CuNi$_{2}$O$_{3}$ (space group No. 12), -1.6% uniaxial strain along [001] / DFT-PBEsol / computed energy gap: 0.00 eV
SiH (space group P-3m1), -3% biaxial strain in the (0001) plane, other dimensions held / PET-MAD-S 1.6+D3(BJ) (machine-learned potential) / softest optical mode frequency at q = 0 (negative if unstable): 416.6 1/cm
NbSSe (space group No. 187), +0.5% uniaxial strain along [1-100] / PBE+D3(BJ) / E(ε) − E(0): 0.148 meV per atom / uniaxial normal stress (compression negative): 0.713 GPa
SnGe (space group No. 216) / DFT-PBE / average volume per atom: 29.9 A^3/atom
Co$_{6}$Pd (space group No. 12), -3% biaxial strain in the (100) plane / MEAM (force field) / average volume per atom: 11.4 A^3/atom
Pb$_{3}$Si$_{3}$N$_{8}$ (space group No. 6) / DFT-PBE / cell parameter a: 8.215 angstrom / lattice constant b: 3.195 angstrom / c-axis length: 8.644 angstrom / ρ: 6.790 g/cm³ / mean nearest-neighbour distance: 1.865 angstrom / conventional-cell β: 118.2 °
Zr2WSiO8 (space group R3m) / PET-OMat-S (machine-learned potential) / softest optical mode frequency at q = 0 (negative if unstable): -102.7 1/cm
NiZnSn$_{2}$ (space group No. 164), -3% biaxial strain in the (0001) plane / DFT-PBEsol / electronic DOS g(E$_{F}$): 0.383 states/eV per atom / average Fermi velocity: 8.939 10⁵ m/s / mean in-plane stress σ$_{∥}$ (positive = tensile): -5.666 GPa
H$_{2}$CdGeO$_{4}$ (space group No. 6), -3% biaxial strain in the (001) plane / DFT-PBEsol / cell parameter a: 4.438 angstrom / lattice constant b: 2.949 angstrom / c-axis length: 5.259 angstrom / ρ: 6.059 g/cm³ / mean nearest-neighbour distance: 1.393 angstrom / smallest first-neighbour distance of hydrogen: 1.096 angstrom
Co$_{3}$NiGeSi$_{3}$ (space group No. 146) / DFT-PBE (remark: doubtful: it includes the strain energy of another functional's geometry) / enthalpy of formation: -0.42 eV/atom
BiSbS$_{3}$, 2D form, -0.75% uniaxial strain in its plane, at right angles to a shortest lattice vector / HSE06@PBE / computed energy gap: 1.41 eV
Bi2FeGaO6 (space group R3) / DFT-PBE / average volume per atom: 12.9 A^3/atom
Ag$_{2}$Cu$_{2}$Al (space group No. 160), -0.8% biaxial strain in the (0001) plane / DFT-PBEsol / density of states within about 0.2 eV of the Fermi energy: 0.291 states/eV per atom / E(ε) − E(0): 1.409 meV per atom / mean in-plane stress σ$_{∥}$ (positive = tensile): -1.871 GPa
In4Ga3PAs6 (space group R3m), -1% uniaxial strain along [0001] / DFT-PBE / cell parameter a: 4.231 angstrom / c-axis length: 71.81 angstrom / ρ: 5.140 g/cm³ / mean nearest-neighbour distance: 2.540 angstrom / smallest first-neighbour distance of indium: 2.564 angstrom / longest In bond length in the first coordination shell: 2.662 angstrom
KLiS2 (space group P3m1) / DFT-HSE06 / computed energy gap: 2.49 eV
zinc-blende GaAs (space group No. 216), at 3 GPa / DFT (LDA) / electron effective mass m*: 0.02 mₑ; vs lab value: GaAs (zincblende, F-43m) at ambient pressure: electron mass = 0.068 m_e
Si4GeC2Sn (space group Pm), +1.5% biaxial strain in the (100) plane / SevenNet-0 (machine-learned potential) / E(ε) − E(0): 3.180 meV per atom / mean in-plane stress σ$_{∥}$ (positive = tensile): 2.059 GPa
MnVS4 (space group Cmmm) / DFT (LDA) / average volume per atom: 15.6 A^3/atom
TaSe$_{2}$ (space group No. 166) / PBE+D3(BJ) / density of states within about 0.2 eV of the Fermi energy: 0.522 states/eV per atom / average Fermi velocity: 5.310 10⁵ m/s
cuprite Cu$_{2}$O / DFT-PBEsol / Poisson's ratio ν$_{H}$ in the Hill approximation: 0.480 / polycrystalline longitudinal elastic wave velocity v$_{l}$: 4.679 km s⁻¹ / polycrystalline transverse sound velocity: 0.918 km s⁻¹ / elastic-constant Debye temperature T$_{D}$: 134.5 K; vs lab value: Poisson's ratio = 0.455 (Cu2O type, Hill average from single-crystal elastic constants, ultrasonic pulse), longitudinal speed of sound = 4.5 km/s (single crystal), Debye temperature = 187.8 K (cubic, single crystal, 293 K, from elastic constants, from Hill average of single-crystal elastic constants, ultrasonic pulse)
1T-SnS$_{2}$, -2.4% biaxial strain in the (0001) plane / revPBE+D3(BJ) / average volume per atom: 20.9 A^3/atom
Ge3Si (space group P63mc), -1.6% biaxial strain in the (0001) plane / HSEsol / computed direct gap E$_{g}$,dir: 1.081 eV
Sc2InN3 (space group P-3m1), +2.4% biaxial strain in the (0001) plane, other dimensions held / HSE03 / computed energy gap: 2.00 eV
RuNiSi4 (space group R-3m) / MACE-MPA-0 (machine-learned potential) / average volume per atom: 14.4 A^3/atom
SnWO$_{5}$ (space group No. 6) / DFT-PBE / smallest first-neighbour distance of tungsten: 1.807 angstrom / longest W bond length in the first coordination shell: 2.074 angstrom
TiPtSi (space group No. 62), -3% biaxial strain in the (001) plane / DFT-PBEsol / longest Pt bond length in the first coordination shell: 3.054 angstrom / out-of-plane strain normal to (001): 2.456 %
WMoO$_{6}$ (space group No. 51) / DFT-PBEsol / average volume per atom: 13.7 A^3/atom
Ti$_{3}$NbO$_{8}$ (space group No. 115) / WC / computed energy gap: 0.00 eV
NbW$_{2}$CN$_{2}$ (space group No. 156) / BLYP / density of states within about 0.4 eV of the Fermi energy: 0.515 states/eV per atom
KTi₂CP (space group P4mm, tetragonal) / DFT (LDA) (remark: without LO-TO splitting) / highest Γ-point phonon frequency: 612 1/cm
rhombohedral BiFeO3 (space group R3c), at 4 GPa / DFT-PBE / largest on-site spin moment: 3.488 Bohr magnetons; vs lab value: BiFeO3 (R3c) at ambient pressure: ordered moment = 3.8 μB (for Fe, approximate)
B2 MgAg (space group Pm-3m), at 6 GPa / DFT-PBEsol / cell parameter a: 3.206 angstrom / ρ: 6.663 g/cm³ / mean nearest-neighbour distance: 2.776 angstrom / smallest first-neighbour distance of magnesium: 2.776 angstrom / longest Mg bond length in the first coordination shell: 2.776 angstrom / relative volume change: -6.684 %; vs lab value: MgAg (beta', Pm-3m) at ambient pressure: density = 6.033 g/cm³ (single crystal, 300 K); MgAg (Pm-3m) at ambient pressure: a = 3.302 Å (diffraction)